Within optPBE-vdW, tetragonal Nb₄N₃ (+1.5% axial strain in the [110] direction) is found to have a density of states within about 0.2 eV of the Fermi level of 0.410 states/eV per atom.
Within TM, CuRu₂Zr₃ (space group P4/mmm) is found to have a density of states within about 0.2 eV of the Fermi level of 0.611 states/eV per atom.
RuPrSi (space group P4/nmm) was studied in HSE, where its density of states within about 0.2 eV of the Fermi level equals 0.534 states/eV per atom, its spin polarisation near the Fermi level equals -26.30 % and its largest spin moment on one atom equals 2.095 μB. Measurements on it find an ordered moment of 2.67 μB (for Pr, neutron diffraction).
Within vdW-DF2, GaRu₄Sc₅ (space group P4/mmm) (remark: doubtful) is found to have a density of states within about 0.2 eV of the Fermi level of 0.658 states/eV per atom.
NbW2Al5 (space group P4/mmm) was studied in optB88-vdW, where its density of states within about 0.2 eV of the Fermi level equals 0.742 states/eV per atom.
CrV₆Ge (space group Pm3̄) (+2.4% [001] uniaxial strain, lateral dimensions fixed) was studied in MS1, where its density of states within about 0.2 eV of the Fermi level equals 0.846 states/eV per atom.
Ti₂GeN (space group P6₃/mmc) (shear strain of +6.75% between the [0001] and [11̄00] directions) was studied in TPSS, where its density of states within about 0.2 eV of the Fermi level equals 0.536 states/eV per atom.
Within GGA-PBEsol, Co₂Pt₃Mn (space group Pm) (at the lattice parameters of MnFe₃Co₂) is found to have a density of states within about 0.2 eV of the Fermi level of 1.270 states/eV per atom, a spin polarisation near the Fermi level of -4.02 % and a largest spin moment on one atom of 1.136 μB.
SnTa₃ (space group Pm3̄n) (under an applied pressure of 8 GPa) was studied in r²SCAN, where its density of states within about 0.2 eV of the Fermi level equals 1.053 states/eV per atom.
Within r²SCAN, Zr3Rh2PdAlIn2 (space group Amm2) (+2% biaxial strain in the (001) plane, other dimensions held) is found to have a density of states within about 0.2 eV of the Fermi level of 0.517 states/eV per atom, an energy relative to the unstrained cell of 12.98 meV/atom and a mean in-plane stress, positive in tension of 5.303 GPa.
ferric telluride (space group R3̄) was studied in MS-B86bl, where its density of states within about 0.2 eV of the Fermi level equals 0.713 states/eV per atom, its spin polarisation near the Fermi level equals -12.01 % and its largest spin moment on one atom equals 2.539 μB.
Within GGA-PBEsol, AuPd₂Te₆ (space group P3̄1m) (under biaxial strain of -2.4% in the (0001) plane) (remark: doubtful) is found to have a density of states within about 0.2 eV of the Fermi level of 0.509 states/eV per atom.